{"formula": "rhombohedral SrAsH", "sg": "R3m", "case": "ε_biax = -0.75% in the (0001) plane", "xc": "r2SCAN", "directionally averaged hole effective mass (harmonic mean) [m₀]": 0.290, "median ħω of optical transitions [eV]": 4.612, "ΔE vs. the undeformed cell [meV per atom]": 0.667, "mean biaxial stress (tension positive) [GPa]": -0.580}
{"formula": "CsInSe", "sg": "P4/nmm", "xc": "optB88-vdW", "effective mass of electrons [m₀]": 0.45}
{"formula": "Ag", "sg": "Im-3m", "xc": "SCAN+rVV10", "average volume per atom [Å3/atom]": 17, "experimental value": "Ag (Fm-3m): volume = 16.87 Å³/atom (diffraction)"}
{"formula": "tetragonal Hg2CdSTe2", "sg": "I-4m2", "xc": "r2SCAN", "B0 [GPa]": 45}
{"formula": "hexagonal VCo7", "sg": "P-6m2", "xc": "r2SCAN", "remark": "doubtful; without LO-TO splitting", "maximum zone-center phonon frequency (no LO-TO splitting) [cm-1]": 292}
{"formula": "rhombohedral CuGaTi2S6", "sg": "R3", "xc": "vdW-DF-cx", "remark": "doubtful: it includes the strain energy of another functional's geometry", "heat of formation [eV atom⁻¹]": -1.1}
{"formula": "monoclinic Sr2SOCl2", "sg": "C2", "xc": "HSE06+D3", "calculated band gap [eV]": 3.5}
{"formula": "cubic TaCoNiGa", "sg": "F-43m", "xc": "PBEsol", "average volume per atom [Å3/atom]": 13}